DFT results

| formula | symmetry | case | experiment | functional | remark | result |
|---|---|---|---|---|---|---|
| CH₄N₂Se | Pmc2₁ | - | - | rVV10 | - | cell volume per atom 11.7 Å^3/atom |
| scheelite-type BaMoO₄ | - | uniaxial strain ∥ [100]: -3% | unstrained BaMoO4 (I41/a): volume = 16.67 Å³/atom (298 K, diffraction) | PET-MAD-S 1.6 (machine-learned potential) | - | cell volume per atom 16.6 Å^3/atom |
| V₄Re₃ | I4/mmm | - | - | PET-OMAD-S (machine-learned potential) | - | elastic constant C44 94.85 GPa; Poisson's ratio νH in the Hill approximation 0.322; longitudinal sound velocity vl (polycrystalline) 5.425 km/s; polycrystalline transverse sound velocity 2.778 km/s; ΘD (elastic) 389.0 K |
| Ti₈Co₄SnSb₃ | Cm | - | - | DFT-PBEsol | - | cell volume per atom 16.6 Å^3/atom |
| BeCd₃S₄ | I4̄2m | - | - | hybrid DFT (HSE06) | - | calculated lowest direct bandgap 2.723 eV; directionally averaged hole effective mass (harmonic mean) 0.437 m_e |
| Y2Al3Si2 | C2/m | -1.2% biaxial strain in the (100) plane | - | DFT-PBEsol | - | DOS near EF (about ±0.2 eV) 0.296 states/eV per atom; energy relative to the unstrained structure 3.832 meV per atom; mean in-plane normal stress in the tension-positive convention -2.724 GPa |
| PdNi₂In | I4̄m2 | - | - | AM05 | doubtful: it includes the strain energy of another functional's geometry | ΔHf -0.13 eV/atom |
| ordered WTe₀.₂₅S₁.₇₅ | R3m | - | - | hybrid DFT (HSE06) | - | calculated band gap 1.61 eV |
| Mo₂VSe₂Te₄ | P3m1 | +2% (0001) biaxial strain | - | r²SCAN+rVV10 | - | strain component in the direction normal to (0001) -2.402 % |
| Ni₇PtAl₄ | Pm | - | - | r²SCAN+rVV10 | - | calculated band gap 0.00 eV |
| NbW₃S₃Se₅ | P3m1 | 2 GPa | - | HSE06+D3(BJ) | - | DOS near EF (about ±0.4 eV) 0.165 states/eV per atom |
| Mg₂InVO₆ | R3 | - | - | TM | - | cell volume per atom 10.7 Å^3/atom |
| Na2NbVS4 | P-6m2 | - | - | DFT (LDA) | - | ΘD (elastic) 490.3 K |
| Zr₄Pd₅In | P4/mmm | - | - | DFT-PBEsol | - | DOS near EF (about ±0.2 eV) 0.942 states/eV per atom; VRH shear modulus G 18.86 GPa; Young's modulus (Voigt–Reuss–Hill average) 54.06 GPa; elastic constant C11 145.8 GPa; elastic constant C12 131.5 GPa; elastic constant C13 132.2 GPa |
| YRh₂P₂ | P4/nmm | uniaxial strain ∥ [001]: +2% | - | DFT-PBEsol | - | DOS near EF (about ±0.2 eV) 0.463 states/eV per atom; energy relative to the unstrained structure 2.740 meV per atom; uniaxial stress (+ tensile, − compressive) 3.098 GPa |
| MnPSiO | Pmc2₁ | - | - | DFT (r2SCAN) | - | cell volume per atom 16.2 Å^3/atom |
| As₄GeS₈ | F4̄3m | 4.5 GPa | - | PBEsol+D3 | - | strong optical absorption onset E_onset at 10 μm⁻¹ 1.519 eV; reflectance R at λ = 589 nm 39.13 %; refractive index n (λ = 589 nm) 4.274; extinction coefficient k at 589 nm 0.520; refractive index n (λ = 193 nm) 1.337; extinction coefficient k at 193 nm 2.377 |
| ReFe₄Co₄Ni | P4mm | - | - | DFT (r2SCAN) | - | reflectance R at λ = 589 nm 58.77 %; refractive index n (λ = 193 nm) 0.969; extinction coefficient k at 193 nm 1.849 |
| CsCdCoH₆ | P312 | 6 GPa | - | DFT (r2SCAN) | - | cell volume per atom 12.0 Å^3/atom |
| ZrRuMnAl | F4̄3m | uniaxial strain ∥ [001]: +1.6% | - | DFT-PBEsol | - | DOS near EF (about ±0.2 eV) 1.095 states/eV per atom; Fermi-surface average of vF 1.672 10⁵ m/s; spin polarization near the Fermi level -90.15 %; maximum atom-resolved spin moment 1.976 Bohr magnetons; E_MCA (positive: easy axis, negative: easy plane) 0.038 meV per atom; volumetric magnetocrystalline anisotropy Kmc (positive for easy axis, negative for easy plane) 0.407 MJ/m³ |
| SrMnF₆ | P312 | fixed CaMnF₆ cell | - | SCAN | - | maximum atom-resolved spin moment 2.694 Bohr magnetons |
| MnFe₅Al₄ | P4/mmm | - | - | WC | - | magnetic moment 0.38 μB per atom |
| PdGaSn | P4mm | 4 GPa | - | DFT (r2SCAN) | - | DOS near EF (about ±0.2 eV) 0.428 states/eV per atom |
| ZrV₂Te₄ | Cm | - | - | DFT (LDA) | - | magnetic moment 0.00 μB per atom |
| RuNiAg₅Al | Pmm2 | - | - | DFT (r2SCAN) | - | ΔHf 0.20 eV/atom |
| C₂₃H₆F₁₀O₂S₂ | P1̄ | 2 GPa | C23H6F10O2S2 (P-1) at ambient pressure: volume = 12.06 Å³/atom (293 K, diffraction) | rVV10 | - | cell volume per atom 10.3 Å^3/atom |
| In₂Al₂NAs₃ | Pmm2 | - | - | revTPSS | - | calculated band gap 0.00 eV |
| TiMnSb | P4/nmm | - | - | DFT (LDA) | doubtful: it includes the strain energy of another functional's geometry | ΔHf -0.31 eV/atom |
| Y₂CoPt | P4/mmm | - | - | DFT (LDA) | - | DOS near EF (about ±0.2 eV) 0.621 states/eV per atom; Fermi-surface average of vF 4.706 10⁵ m/s; spin polarization near the Fermi level -7.56 %; maximum atom-resolved spin moment 0.202 Bohr magnetons |
| C₅H₈F₄N₂O | C2/c | 2 GPa | - | GLLB-SC | - | calculated lowest direct bandgap 6.990 eV |
| C₄H₄N₆S₂ | C2/c | 4 GPa | - | DSH | - | calculated lowest direct bandgap 6.019 eV |
| C₁₂H₈AgN₅Se₃ | C2 | - | - | r²SCAN+D3(BJ) | - | calculated band gap 0.68 eV |